According to SCAN, a sheet of moly disulfide has a VBM depth below vacuum of 6.1 eV.
According to CHGNet 0.3.0 (machine-learned potential), α-trigermanium tetranitride (+3% equibiaxial strain in (11-20)) has a mean atomic volume of 13 Å3/atom.
At the r2SCAN+rVV10 level, Mo2TiWTe8 in Pm shows a N(E) within ~0.4 eV of EF of 0.390 states/eV per atom.
According to LDA, As2P5I3 in Cm (remark: doubtful) has a N(E) within ~0.2 eV of EF of 0.261 states/eV per atom.
According to LDA, hafnium(IV) oxide in Pca21 has a mh* (harmonic average over directions) of 1.954 m_0.
At the PBE level, K2TlScBr6 in Fm-3m (at 2 GPa) shows a mh* (harmonic average over directions) of 0.494 m_0.
At the PBE level, PdAg2Sn in Fm-3m shows a mass density of 9.938 g/cm^3, an average distance from each atom to its closest neighbor of 2.881 Å, a unit cell dimension a of 6.654 Å and a mean distance between the palladium site and the 8 closest atoms of 2.881 Å.
At the RPBE level, TaSiC2 in P3m1 (P3m1 order with 25% unlike pairs) shows a N(E) within ~0.4 eV of EF of 0.236 states/eV per atom.
At the PBEsol level, Nb2TiCN2 in Imm2 shows a N(E) within ~0.2 eV of EF of 0.347 states/eV per atom.
At the PBEsol level, HfBaSi3O9 in P-6c2 shows a mean atomic volume of 14 Å3/atom. Experiment gives it a volume of 14.20 Å³/atom (diffraction).
At the CHGNet 0.3.0 (machine-learned potential) level, rock salt lead monoselenide in Fm-3m shows a mean atomic volume of 30 Å3/atom. Experimentally, it has a volume of 28.67 Å³/atom (298 K, diffraction).
At the PET-OMat-S (machine-learned potential) level, PbCu2NP in P4/mmm (at p = 6 GPa) shows a mean atomic volume of 15 Å3/atom.
At the PBEsol level, CoFe7 in Cmmm shows a net magnetic moment μ of 2.2 μ_B/atom.
At the PBE level, a sheet of PTeAsSe2 (uniaxially strained in-plane by +1.5%, normal to a shortest lattice vector) shows a vacuum work function of 4.7 eV.
At the r²SCAN level, In3BP4 in P-43m shows a mean atomic volume of 22 Å3/atom.
At the PET-OMat-S (machine-learned potential) level, D022 titanium trialuminide shows a mean atomic volume of 16 Å3/atom.
According to PBE, CsCl-type ZnAu has a mass density of 13.45 g/cm^3, an average distance from each atom to its closest neighbor of 2.761 Å, a unit cell dimension a of 3.188 Å and a mean distance between the gold site and the 8 closest atoms of 2.761 Å. Measurements on it find a = 3.152 Å (CsCl type (B2)).
According to PBEsol, K2RbBiCl6 in Fm-3m (at 3 GPa) has a mean atomic volume of 33 Å3/atom.
At the PET-OMat-S (machine-learned potential) level, Fe6LiGe4 in R-3m ((0001) biaxial strain, ε∥ = +1.5%, ε⊥ = 0) shows an E_strained − E_unstrained of 5.673 meV atom⁻¹ and a half-trace of the in-plane stress tensor (compression negative) of 4.513 GPa.
According to PBE0@PBE, zirconium(IV) silicate in P-421m has a calculated minimum direct band gap of 5.534 eV.
According to PBE+U, Sn9CrO20 in C2/m has a calculated band gap on the k-point mesh, which may exceed the true gap (0 if below 0.1 eV) of 0.72 eV.
According to PET-OMat-S (machine-learned potential), AlSc2YN4 in I-4m2 (+0.75% equibiaxial strain in (001)) has a mean atomic volume of 12 Å3/atom.
At the MACE-MPA-0+D3(BJ) (machine-learned potential) level, Nb2TaLi3O9 in Cm shows a G_Hill of 26.73 GPa, a VRH Young's modulus of 75.41 GPa, a Poisson's ratio (Hill) of 0.411, a longitudinal sound velocity vl (polycrystalline) of 6.163 km s⁻¹, a vt (polycrystal) of 2.400 km s⁻¹ and a ΘD (elastic) of 347.4 K.
According to PBE+D3(BJ), ZrPt2S5Se in P3m1 has a mass density of 6.900 g/cm^3, an average distance from each atom to its closest neighbor of 2.463 Å, a unit cell dimension a of 3.610 Å, a c-axis lattice parameter of 15.36 Å and a mean distance between the platinum site and the 6 closest atoms of 2.425 Å.
According to PBEsol, cristobalite-type boron orthophosphate (+0.8% equibiaxial strain in (001)) (remark: without LO-TO splitting) has a highest Γ-point phonon frequency of 1101 cm⁻¹.
At the MS2 level, ZrTiN2 in C2/m shows a N(E) within ~0.4 eV of EF of 0.381 states/eV per atom.
At the CHGNet 0.3.0 (machine-learned potential) level, RuFe in Pm-3m (+1% equibiaxial strain in (001)) shows an E_strained − E_unstrained of -0.352 meV atom⁻¹ and a half-trace of the in-plane stress tensor (compression negative) of -0.366 GPa.
According to PBEsol, a sheet of MoWSe4 (same cell size and shape as WMoS4) has a conduction band minimum below the vacuum level of 3.8 eV.
At the PBE+D3(BJ) level, zinc hexafluorostannate in Pm (+1% equibiaxial strain in (100)) (remark: doubtful) shows a mh* (harmonic average over directions) of 8.807 m_0.
At the MACE-MPA-0 (machine-learned potential) level, Zr3ZnLa2O10 in I-4m2 (remark: without LO-TO splitting) shows a highest Γ-point phonon frequency of 680 cm⁻¹.
At the rigid-ion Morse (force field) level, SrBaGe2O6 in P4/mmm shows a lowest zone-center optical phonon frequency (negative if imaginary) of 134.2 cm⁻¹.
According to PBEsol, lead zirconate titanate 50/50 in P4mm (+2.4% equibiaxial strain in (001)) (remark: doubtful) has an electron band mass of 0.86 m_0.